First-principles data

Q: What does the study of a defect (r2SCAN, along one configuration coordinate) give for Li on Be's site in CuMg7Zn8Be15AlTe32 (space group P-42m)?
A: The room-temperature width of the acceptor's emission band is 0.23 eV and the defect's Huang-Rhys factor is 3.5.

Task: estimate the r2SCAN+rVV10 result for Ba₄AsSe₃ (space group I4/mmm, #139).
Answer: computed band gap 0.00 eV

Q: What does band alignment in G0W0 (on r2SCAN's bands) give for a (001)-oriented surface of TaBa₂Cs₃O₆ (space group C2/m, #12) (remark: about 1.5 eV more on a face of like energy)?
A: The ionisation energy by G0W0 at the most stable face is 2.89 eV and the electron affinity by G0W0 is -1.39 eV.

Q: What does r2SCAN+U give for K2FeO4 (space group Pnma) (remark: the magnetic order is undecided)?
A: The net magnetic moment is 0.00 μB per atom.

Q: What does r2SCAN+rVV10 give for In₃SeS₄ (space group Cm, #8)?
A: The computed band gap is 0.00 eV.

Q: What does r2SCAN+rVV10 give for Zn(OH)2 (space group P-3m1)?
A: The formation energy is -1.29 eV per atom.
Experiment gives Zn(OH)2 (I, P212121) a formation enthalpy of -153.5 kcal/mol, or -1.331 eV/atom (298 K, stable form).

Task: estimate the DFT-r2SCAN result for AuTi₂ (space group I4/mmm, #139).
Answer: net magnetic moment 0.00 μB per atom

Task: estimate the r2SCAN+rVV10 result for NdLaCs₂Se₄ (space group P2/m, #10) (remark: 4f moments left out).
Answer: net magnetic moment 0.00 μB per atom

Task: estimate the DFT-r2SCAN result for Al₆CdB₁₀ (space group P-6m2, #187).
Answer: formation energy 0.00 eV per atom

Q: What does DFT-r2SCAN give for chalcopyrite GaCuS₂?
A: The binding energy of a hydrogen-like donor is 26.0 meV, the orbital radius of a hydrogen-like donor is 28.3 Å and the static permittivity that screens a point charge is 9.8.

Q: What does DFT-PBEsol give for MoW₁₂Ta₃N₂₄ (space group P-31m, #162) (rich: N)?
A: The surface energy of the lowest termination of the easiest face at the N-rich limit is 1.93 J/m² and the work function of the lowest termination of the easiest face at the N-rich limit is 7.60 eV.

Q: What does DFT-r2SCAN give for Zr₂GaAsSeS (space group P-4m2, #115)?
A: The density is 6.52 g/cm³, the energy above competing phases is 2 meV/atom, the cohesive energy is 5.07 eV/atom and the states at Fermi level is 0.13 per eV per atom.

Q: What does BEEF-vdW give for orthorhombic perovskite RhGdO₃?
A: The volume is 12.2 Å³ per atom.

Q: What does SCAN give for CrO(PO4) (space group P4/n) (remark: the magnetic order is undecided)?
A: The net magnetic moment is 0.14 μB per atom.

Task: estimate the DFT-r2SCAN result for a (011)-oriented surface of TaCu₅Nd₂Ba₄O₁₄ (space group Pmm2, #25).
Answer: surface energy 1.04 J/m²

Task: estimate the DFT-r2SCAN result for BaLiBO₃ (space group P2₁3, #198).
Answer: volume 13.3 Å³ per atom
Experimentally, BaLiBO3 (P21/c) has a volume of 12.03 Å³/atom (diffraction).